[GGA-PBEsol] TiNb5 (Cmmm): density of electronic states g(E) within roughly 0.2 eV on either side of the Fermi level = 1.549 states/eV per atom, G_VRH = 31.95 GPa, modulus of elasticity (Hill average) = 90.14 GPa, Voigt-Reuss-Hill Poisson ratio ν_VRH = 0.411, isotropic aggregate VP = 5.073 km/s, transverse wave speed cT in a polycrystalline solid = 1.975 km/s
[GGA-PBEsol] LuScAu2O6 (P2/m), +1.5% (100) biaxial strain: softest optical mode frequency at q = 0 (negative if unstable) = 59.23 cm⁻¹
[r²SCAN] Sc3RhNi2 (P4/mmm): unit-cell parameter a = 3.175 Å, unit-cell parameter c = 9.471 Å, density ρ = 6.178 g/cc, mean distance to the closest neighbouring atom = 2.737 Å
[GGA-PBEsol] GaAl4N2As3 (R3m): softest optical mode frequency at q = 0 (negative if unstable) = 45.74 cm⁻¹
[GGA-PBEsol] hcp Ni, +1.5% shear, axes [1-100] and [11-20]: calculated E_gap = 0.00 eV [measured: unstrained Ni (Fm-3m): band gap 0 eV (a metal, no gap)]
[PET-OMAD-S (machine-learned potential)] Ir3Pb2Al (P4/mmm), on the lattice of Ir3Ga2Al (remark: without LO-TO splitting): highest Γ-point phonon frequency = 433 cm⁻¹
[PET-MAD-S 1.6 (machine-learned potential)] Ba2CaSnSe4 (P2/m): compression modulus = 44 GPa
[r2SCAN+D3(BJ)] ordered InSeBr0.5I0.5 (Cm): softest optical mode frequency at q = 0 (negative if unstable) = 24.47 cm⁻¹
[rMS-RPBEl] Ti3Fe2Zn (P4/mmm): mean atomic volume = 13.7 Å3/atom
[AM05] AgInTe2 (I-42d), +2.25% uniaxial strain along [110]: mean atomic volume = 34.3 Å3/atom [measured: unstrained AgInTe2 (I-42d): volume 33.02 Å³/atom (diffraction)]
[SevenNet-l3i5 (machine-learned potential)] Li2BaGeO4 (I-42m): softest optical mode frequency at q = 0 (negative if unstable) = 126.5 cm⁻¹
[GGA-PBEsol] Ba6Bi2SbBr3 (C2/m) (remark: doubtful): static dielectric constant κ = 17.2
[HSE12s] TaTi3Mo4 (Pmmm): mean atomic volume = 15.8 Å3/atom
[GGA-PBEsol] InGaAsP (P-4m2), +1.5% uniaxial strain along [001]: softest optical mode frequency at q = 0 (negative if unstable) = 48.20 cm⁻¹
[HSE06] AlCdInO4 (R3m): calculated direct band gap = 2.663 eV
[BLYP] Ca4OS3 (Pmn21), +3.6% shear, axes [100] and [010]: elastic strain energy = 0.487 meV per atom, shearing stress (τ) = 0.168 GPa
[r²SCAN] LiSbSe2 (R-3m): direction-averaged hole mass mh (harmonic mean) = 0.733 mₑ
[HSE06] YTeH (P-6m2), uniaxial ε_[0001] = -3.6%, ε⊥ = 0: calculated E_gap = 1.89 eV
[GFN1-xTB (tight binding)] InGa3P3Sb (R3m): mean atomic volume = 24.4 Å3/atom
[EAM (force field)] Mg3Pd6Ag2Au (C2/m) (remark: doubtful: it relaxed to a cell whose proportions differ from the given one's by over 8%; without LO-TO splitting): highest Γ-point phonon frequency = 336 cm⁻¹
[rVV10] AlSCl (P3m1), +0.5% uniaxial deformation along [1-100]: mean atomic volume = 23.6 Å3/atom
[HSE06] ordered Mg0.5Cd0.5Te (R3m), uniaxial ε_[0001] = -3%, ε⊥ = 0: calculated direct band gap = 2.192 eV, elastic strain energy = 6.511 meV per atom, tension-positive uniaxial stress = -1.950 GPa
[HISS] MoCd4 (Im-3m), lattice parameters set to MoIn4 values: density of electronic states g(E) within roughly 0.2 eV on either side of the Fermi level = 0.246 states/eV per atom, degree of spin polarisation around EF = -99.08 %, maximum local spin moment = 3.044 μ_B
[r2SCAN+rVV10] ordered Si0.5Ge0.5O2 (C2/c): mean atomic volume = 12.2 Å3/atom